How well do first-principles methods describe C3HI2NS (P21/c)?

Volume: calculated: r2SCAN+rVV10 21.24 Å³/atom | experiment: 22.12 Å³/atom (295 K, diffraction)